CaS2O5 (C2/c) by r²SCAN => calculated band gap 4.2 eV
Cd5Hg3S8 (P3m1), P3m1 chemical order, 38% hetero-pairs by TPSS (remark: doubtful: it includes the strain energy of another functional's geometry) => energy relative to the P3m1 order with 25% unlike pairs 0.393 meV/atom
Cd3HgSSe3 (P3m1) by PET-MAD-S 1.6 (machine-learned potential) => shear modulus (Hill average) 16.09 GPa, Young's modulus (Hill average) 43.57 GPa, elastic constant C11 72.78 GPa, elastic constant C12 39.68 GPa, elastic constant C13 35.68 GPa, elastic constant C33 79.24 GPa
La2TeS (R-3m) by PET-OMat-S (machine-learned potential) => lowest optical phonon at the zone centre (negative if imaginary) 100.6 cm⁻¹
Nb2Co3Zn2 (R-3m), NSP calculation by LDA (remark: doubtful: it includes the strain energy of another functional's geometry) => energy relative to the ferromagnetic start 2.00 meV per Co atom
wurtzite ZnS, strained +2.4% in shear between [1-100] and [11-20] by HSE => mean electron mass 0.20 m_e; vs expt.: unstrained ZnS (P63mc): electron mass = 0.28 m_e (experimental value quoted from Madelung's 1992 compilation)
Co2CuNi2Al5 (Amm2) by GGA-PBEsol => volume 12 Å³/atom
TbTe (Fm-3m), +2% biaxial strain in the (110) plane, other dimensions held by GGA-PBEsol => mean distance to the nearest neighbour 3.105 Å, shortest distance from Te to its first shell of neighbours 3.105 Å, longest distance from Te to its first shell of neighbours 3.135 Å
Zr2TeSe (P-6m2) by SevenNet-l3i5 (machine-learned potential) => energy of formation -1.1 eV/atom
Ti2CrIr2NiGa2 (P-4m2) by GGA-PBEsol => bulk modulus 214 GPa
ZrGeO4 (Cm), lattice fixed to that of TiGeO4 by PBEsol+U => mean electron mass 0.63 m_e
LuScCu2O2Se2 (P4mm), -1.5% uniaxial strain along [110] by GGA-PBEsol => volume 15 Å³/atom
N (P6_3/mmc) by r2SCAN50 => calculated smallest direct gap 13.31 eV; vs expt.: N2 (Pa-3): optical gap = 8.5 eV (film, 6 K, VUV absorption)
Yb4As2O (I4/mmm) by r2SCAN+D4 => mean electron mass 0.22 m_e
Heusler MnCo2Si (Fm-3m), +2% equibiaxial strain in (111) by r²SCAN => net moment 1.3 μB/atom; vs expt.: unstrained MnCo2Si (L2_1, Fm-3m): saturation moment per atom = 1.24 μB
Pd2Se (P6_3/mmc), lattice fixed to that of Pd2Te by LDA => density of states within about 0.2 eV of the Fermi level 0.736 states/eV per atom